- cubic Be6Mn2FeNi20 (space group Fm-3m): DFT-PBE lattice constant a 10.65 Å
- B2 AuMg (space group Pm-3m): EAM (force field) volume 19.1 Å^3/atom [lab value: volume = 17.31 Å³/atom (diffraction)]
- hexagonal Ti2InC (space group P63/mmc), uniaxially strained by +0.75% along [11-20]: PET-MAD-S 1.6 (machine-learned potential) ΔE vs. the undeformed cell 0.575 meV per atom, applied uniaxial stress (σ > 0 for tension) 1.680 GPa
- tetragonal BiGaO3 (space group I4/mcm): SevenNet-0 (machine-learned potential) formation energy per atom -1.46 eV atom⁻¹
- SiSn (space group I-4m2): DFT-PBE density of states within about 0.2 eV of the Fermi energy 0.418 states/eV per atom, Fermi-surface average of vF 12.05 10⁵ m/s
- wurtzite boron monophosphide, -0.5% equibiaxial strain in (0001): DFT (r2SCAN) effective mass of electrons 0.34 mₑ [lab value: unstrained BP (zincblende, F-43m): electron mass = 0.67 m_e (300 K)]
- monoclinic Hf8C3N3 (space group C2/m), ε_biax = +2% in the (001) plane, all other strains zero: DFT (r2SCAN) density of states within about 0.4 eV of the Fermi energy 0.425 states/eV per atom, ΔE vs. the undeformed cell 16.48 meV per atom, average of the two in-plane principal stresses (tension taken as positive) 9.501 GPa
- tetragonal EuNi2Bi2 (space group P4/nmm): PBE+U net magnetic moment μ 0.00 μ_B/atom
- orthorhombic InGaAlAs3 (space group Imm2): DFT-PBEsol effective mass of electrons 0.04 mₑ
- WMoTe4, two-dimensional crystal, under an in-plane biaxial strain of +2%: DFT-PBE effective mass of electrons 0.38 mₑ
- LaBrCl2 (space group Pm): PET-OMat-S (machine-learned potential) volume 28.8 Å^3/atom
- cubic HfFe2 (space group Fd-3m), AFM stacking of FM (001) layers: DFT-PBE (remark: doubtful: it includes the strain energy of another functional's geometry) energy relative to the ferromagnetically initialized state 156.1 meV per Fe atom
- trigonal Ge3Si (space group P3m1), +0.75% equibiaxial strain in (0001): DFT (r2SCAN) ΔE vs. the undeformed cell 1.264 meV per atom, average of the two in-plane principal stresses (tension taken as positive) 1.482 GPa
- hexagonal ScRuGe (space group P-62m), -1.2% equibiaxial strain in (0001): DFT (LDA) density of states within about 0.2 eV of the Fermi energy 0.335 states/eV per atom, average of the two in-plane principal stresses (tension taken as positive) -3.000 GPa
- orthorhombic CuPb3O4 (space group Fmm2), with the lattice vectors of CuSn3O4: rev-vdW-DF2 hole effective mass (harmonic mean over directions) 2.262 mₑ, largest on-site spin moment 0.385 Bohr magnetons
- tetragonal ThGeTe (space group I4/mmm): AM05 volume 26.2 Å^3/atom
- Zr10AlCd6Sn (space group P-31m): vdW-DF-cx volume 21.3 Å^3/atom
- tetragonal HgZn3S4 (space group P-4m2), +2.4% equibiaxial strain in (001): HSE06@PBE theoretical band gap 2.26 eV
- trigonal Cu2InAlO4 (space group P-3m1): PBE+D3 incompressibility 141 GPa
- trigonal Mo4S3Se5 (space group P3m1), ordering with P3m1 symmetry, 25% of pairs unlike: GFN1-xTB (tight binding) (remark: doubtful: it relaxed to a cell whose proportions differ from the given one's by over 8%) theoretical band gap 0.07 eV
- IrNiGe2 (space group Pmn21), +1% biaxial strain in the (001) plane: DFT-PBE theoretical band gap 0.00 eV
- hcp cobalt metal, -1.5% equibiaxial strain in (0001): DFT-PBE lowest ω_opt(Γ) (< 0 if imaginary) 149.5 1/cm
- monoclinic Cd3HgZn2Te6 (space group Cm): PET-OMAD-S (machine-learned potential) incompressibility 43 GPa
- cubic BaTiO3 (space group Pm-3m): DFT (r2SCAN) (remark: doubtful) hole effective mass (harmonic mean over directions) 1.194 mₑ
- cubic tetracobalt nitride (Co4N) (space group Pm-3m): DFT-PBE incompressibility 223 GPa
- orthorhombic YSc2InN4 (space group Cmme): DFT-PBEsol calculated density 5.885 g/cc, nearest-neighbor distance averaged over all atoms 2.261 Å, lattice constant a 6.568 Å, lattice constant b 9.188 Å, cell length c 6.541 Å
- Sn2GeSeTe2 (space group P-3m1), -1.5% biaxial strain in the (10-10) plane: DFT-PBE ΔE vs. the undeformed cell 3.812 meV per atom, average of the two in-plane principal stresses (tension taken as positive) -1.343 GPa
- monoclinic PtPdGeSi (space group P21): PET-OMat-S (machine-learned potential) formation energy per atom -0.41 eV atom⁻¹
- InGaSe2 (space group P4/mmm): PW91 volume 24.2 Å^3/atom
- titanium(IV) sulfide (TiS2), two-dimensional crystal: DFT (LDA) (remark: doubtful) workfunction 5.96 eV
- AuCuSn2 (space group P3m1), -3.6% biaxial strain in the (0001) plane, other dimensions held: DFT-PBE theoretical band gap 0.00 eV
- monoclinic PtFe5 (space group C2/m), with the lattice vectors of PtNi5: DFT-PBEsol net magnetic moment μ 2.15 μ_B/atom